DFT results

Q: What does GGA-PBEsol give for a (100)-oriented Li₂ScInO₄ surface (I-4m2) (t_film = 4.2 Å)?
A: The electron affinity χ is 2.90 eV.

When GaP (cubic, F-43m) is measured, the formation enthalpy is -102 kJ/mol.
Task: estimate the GGA-PBEsol result for wurtzite gallium phosphide (P6₃mc) (remark: doubtful: it includes the strain energy of another functional's geometry).
Answer: formation energy from the elements -0.37 eV per atom

Task: estimate the RPBE+D3 result for a sheet of Bi2SSeTe (R3m) (2 layers).
Answer: energy of cleavage 0.31 J/m2

Q: What does GGA-PBEsol give for the neutral point defect Ge_Te (site 3 of 3) in Ge₄STe₃ (Pm) (supercell of 32 atoms)?
A: The calculated largest gap near EF is 0.305 eV and the calculated energy gap between occupied and unoccupied states is 0.000 eV.

Task: estimate the GGA-PBE result for the neutral point defect V_N (next to 6 Sc) in Sc₃AlN₄ (Pm-3m) (relative to the pure elements, supercell of 32 atoms) (remark: doubtful: it includes the strain energy of another functional's geometry).
Answer: formation enthalpy 3.75 eV

Task: estimate the MACE-MPA-0 (machine-learned potential) result for Al₂GaB₃N₃P₃ (P31m).
Answer: G_Hill 68.06 GPa, Young's modulus E in the Hill approximation 171.2 GPa, maximum zone-centre vibrational frequency of the computational cell 571.0 1/cm and formation energy referenced to the P3m1 phases of AlBNP and GaBNP 7.315 meV/atom

Q: What does rev-vdW-DF2 give for AgCuNiSn (Pm) (remark: doubtful: it includes the strain energy of another functional's geometry)?
A: The formation energy from the elements is 0.03 eV per atom.

Task: estimate the HSEsol result for Th₂SeS₅ (Pm).
Answer: calculated band gap 2.56 eV

Experimentally, SrTe (Fm-3m) has an electron affinity of 2.4 eV (temperature dependence of conductivity and thermionic emission).
Q: What does GGA-PBEsol give for a (110)-oriented rock-salt strontium telluride surface (t_film = 18.7 Å)?
A: The electron affinity χ is 2.79 eV.

Q: What does GGA-PBE give for NbRu2Al (P4/mmm)?
A: The formation energy from the elements is -0.58 eV per atom.

Task: estimate the HSEsol result for a sheet of scandium(III) telluride (Sc₂Te₃).
Answer: VBM depth below vacuum 5.84 eV

Task: estimate the r²SCAN+rVV10 result for a (010)-oriented SnGeSb₂Te₅ surface (Cm) (t_film = 12.2 Å).
Answer: VBM depth below vacuum 4.58 eV

Q: What does SevenNet-l3i5+D3(BJ) (machine-learned potential) give for BaLa₂HfO₆ (P2₁/c)?
A: The G_Hill is 47.64 GPa, the Young's modulus E in the Hill approximation is 124.6 GPa, the Poisson's ratio (Voigt–Reuss–Hill average) is 0.308, the longitudinal wave velocity of the polycrystalline aggregate is 4.962 km/s, the S-wave velocity of the polycrystalline material is 2.614 km/s and the Debye temperature from elastic constants is 342.3 K.

In the lab, ZrSe2 (P-3m1) shows an electron affinity of 5.02 eV ((001) face, photoemission threshold minus known band gap).
Task: estimate the GGA-PBEsol result for a (100)-oriented surface of zirconium diselenide (ZrSe₂) (P2₁/c) (t_film = 19.2 Å).
Answer: electron affinity χ 5.31 eV

Task: estimate the r²SCAN result for the (11-20) surface of GaAlN2 (P3m1) (9.5 Å film).
Answer: electron affinity χ 3.19 eV

Task: estimate the MACE-MPA-0 (machine-learned potential) result for CsFe₂SiAs (I4mm).
Answer: C44 28.27 GPa

Task: estimate the GGA-PBEsol result for Sn₃PtS₃Se₃Te₂ (Pm) (remark: doubtful: the cell and its end members may not have kept one structure).
Answer: formation energy referenced to the Pm phases of Pt₄S₃Se₃Te₂ and Sn₄S₃Se₃Te₂ 13.62 meV/atom

Q: What does GGA-PBE give for a (001)-oriented Ta₂NbGe₆ surface (C222) (t_film = 13.6 Å)?
A: The work function φ is 4.38 eV.

Q: What does GGA-PBEsol give for CdMgZn₂Se₂Te₂ (Cmm2)?
A: The hole effective mass mh* harmonically averaged over directions is 0.215 mₑ.

In experiments on TaNO (P21/c), the volume is 10.76 Å³/atom (diffraction).
Task: estimate the GGA-PBEsol result for beta-TaNO.
Answer: volume per atom 10.6 A^3/atom

Q: What does revPBE+D3(BJ) give for a (10-11)-oriented trigonal tellurium surface (P3₁21) (t_film = 8.4 Å)?
A: The surface energy is 0.92 J/m2.

Experimentally, Al3GaO6 (alloy, R-3c) has a band gap of 7.88 eV (film, XPS energy-loss onset).
Q: What does PBE+D3(BJ) give for Al₃GaO₆ (R3)?
A: The calculated largest gap near EF is 4.869 eV and the calculated energy gap between occupied and unoccupied states is 4.869 eV.

Q: What does PET-OMAD-S (machine-learned potential) give for Pt₄Tl₂P₃I₃ (P3m1)?
A: The bulk modulus B0 is 44 GPa.

Task: estimate the PET-OMat-S (machine-learned potential) result for Hg₄Zn₆Te₅SSe₄ (Pm).
Answer: formation energy from the elements -0.38 eV per atom